ZrTe2 (No. 194) by r2SCAN+rVV10 => density of states within about 0.4 eV of the Fermi level 0.292 states/eV per atom, energy relative to the Cmce structure 103.5 meV/atom
luberoite (Pt5Se4), -1.5% (001) biaxial strain by PBEsol => density of states within about 0.4 eV of the Fermi level 0.316 states/eV per atom, energy relative to the unstrained cell 6.498 meV/atom, mean in-plane stress, positive in tension -3.808 GPa
NbFe6Ge6 (P6/mmm) by PBEsol => density of states within about 0.4 eV of the Fermi level 0.919 states/eV per atom, spin polarisation near the Fermi level -25.08 %, largest spin moment on one atom 1.909 μB; vs experimental value: ordered moment = 2.05 μB (for Fe, 2 K, powder neutron diffraction)
CoNiSi4 (I41/amd) by PW91 => density of states within about 0.4 eV of the Fermi level 0.189 states/eV per atom
W3C (No. 62), (010) biaxial strain, ε_∥ = -2.4%, ε_⊥ = 0 by r²SCAN => density of states within about 0.4 eV of the Fermi level 0.379 states/eV per atom, energy relative to the unstrained cell 41.68 meV/atom, mean in-plane stress, positive in tension -22.32 GPa
La7Pt3 (P63mc) by optB86b-vdW => density of states within about 0.4 eV of the Fermi level 1.191 states/eV per atom
NiO, sheet by LDA+U => density of states within about 0.4 eV of the Fermi level 0.481 states/eV per atom, spin polarisation near the Fermi level -45.96 %, largest spin moment on one atom 1.163 μB
MoSn3S8 (No. 6) by rev-vdW-DF2 => density of states within about 0.4 eV of the Fermi level 0.249 states/eV per atom